DFT results

Bi2CaMg2 (11-20) in P-3m1 (9.5 Å slab) was studied in DFT-PBE, where its theoretical energy gap equals 0.64 eV. GaK3P2 (110) in C2/c (14.6 Å slab) was studied in HSE06@PBE, where its theoretical energy gap equals 1.77 eV. The (11-20) surface of InGaNAs in R3m (5.6 Å film) was studied in DFT-PBE (remark: doubtful: the cell's symmetry or starting geometry may have kept it from a lower structure), where its theoretical energy gap equals 0.16 eV. Within BLYP, Ag4OS in P-43m is found to have a theoretical energy gap of 0.71 eV. Within LAK, CdInNi2Zr in Cmmm is found to have a theoretical energy gap of 0.00 eV. A 2D slab of O3Pb4S was studied in HSE06@PBE, where its theoretical energy gap equals 2.59 eV. Within DFT-r2SCAN, FeI2 in P-3m1 (remark: not the ground state) is found to have a theoretical energy gap of 0.00 eV. Within RPBE, a 2D slab of HfSTe is found to have a theoretical energy gap of 0.00 eV. AlAsInSb in P3m1 was studied in PBEsol0, where its theoretical energy gap equals 1.05 eV. Within WC, alpha-TiNBr in Pmmn is found to have a theoretical energy gap of 0.55 eV. C2Si3Sn in Cmc21 was studied in DFT-PBEsol, where its theoretical energy gap equals 0.00 eV. MgTa2O6 (magnesium tantalate) in Amm2 was studied in DFT-PBE, where its theoretical energy gap equals 3.86 eV. When MgTa2O6 (P42/mnm) is measured, the optical gap is 4.28 eV (at an unstated temperature, from the absorption edge in transmission, on a single crystal). A 2D slab of 3R-tungsten disulfide (2-layer stack) was studied in GLLB-SC, where its theoretical energy gap equals 2.05 eV. In the lab, WS2 (R3m) shows an optical gap of 2.0 eV (nanostructure, 1 layer, 295 K, photoluminescence). Within r2SCAN+rVV10, SeS (selenium monosulfide) in P2 is found to have a theoretical energy gap of 1.10 eV. N5Ti4Zr (001) in I4/m (8.6 Å slab) was studied in DFT-PBE, where its theoretical energy gap equals 0.00 eV. Within DFT-HSE06, CdScInSe4 in P222 is found to have a theoretical energy gap of 2.00 eV. A 2D slab of AsClMgZn in P3m1 (layer count 1) was studied in DFT-HSE06, where its theoretical energy gap equals 0.55 eV. In2GaAs3 in I-4m2 was studied in DFT (LDA), where its theoretical energy gap equals 0.00 eV. As4Ga5P in R3m was studied in HSE06+D3(BJ), where its theoretical energy gap equals 1.25 eV. Experiment gives GaP0.2As0.8 (alloy, F-43m) a band gap of 1.65 eV (300 K, direct, electroreflectance). Within RPBE+D3, InKTe2 (101) in I4/mcm (8.5 Å slab) is found to have a theoretical energy gap of 1.42 eV. Be2TeSe in Cm was studied in HSE06@PBE, where its theoretical energy gap equals 2.74 eV. Within vdW-DF-C09, rock salt titanium nitride (001) in Fm-3m (6.3 Å slab) is found to have a theoretical energy gap of 0.00 eV. Experiment gives bulk TiN (rock-salt (B1), Fm-3m) a band gap of 0 eV (a metal, no gap). Within LDA (VWN), a 2D slab of SSeSn in C2/m (2-layer stack) is found to have a theoretical energy gap of 0.68 eV. Experimentally, SSeSn (alloy, P-3m1) has a band gap of 1.59 eV (nanostructure, diffuse reflectance). AgLi3 in Fm-3m was studied in DFT-PBE, where its theoretical energy gap equals 0.00 eV.